Computed values

Calculations on PdMgF4 in Cmmm with PBE yield a mean atomic volume of 13 Å3/atom. When RuAl (Pm-3m) is measured, the volume is 13.39 Å³/atom (diffraction). Calculations on CsCl-type RuAl with optB86b-vdW yield a mean atomic volume of 13 Å3/atom. When unstrained CuI (F-43m) is measured, the hole mass is 1.4 m_e (from emission band temperature shift, exciton-electron collision emission). With rSCAN, we obtain for γ-copper iodide in F-43m (ε_biax = +1% in the (111) plane) a harmonic average of the effective mass of holes over crystal directions of 0.511 m_e. With PBEsol, we obtain for GaCr2AuO4 in C2/m (ε_biax = +1% in the (001) plane) (remark: not the ground state) a mean atomic volume of 12 Å3/atom. With r2SCAN, we obtain for a sheet of platinum(IV) sulfide a mean 2D Young's modulus of 89.42 N/m. With PBEsol, we obtain for Ti2TaNbW4 in P2/m (-0.75% uniaxial strain along [100]) a unit-cell edge length a of 2.749 Å, a cell length b of 8.996 Å, a c-axis lattice parameter of 5.266 Å, a theoretical density of 14.29 g cm⁻³, a ⟨dNN⟩ of 2.733 Å and a minimum first-shell distance around Ti of 2.746 Å. In experiments on PtIn2 (Fm-3m), the volume is 21.37 Å³/atom (diffraction). Calculations on PtIn2 in Fm-3m with SevenNet-0 (machine-learned potential) yield a mean atomic volume of 23 Å3/atom. Calculations on HfZr2NbO8 in Pmm2 (+3% uniaxial strain along [100]) with PBEsol yield a maximum distance from Hf to its first-shell neighbors of 2.088 Å and an avg. transverse strain εT of -0.908 %.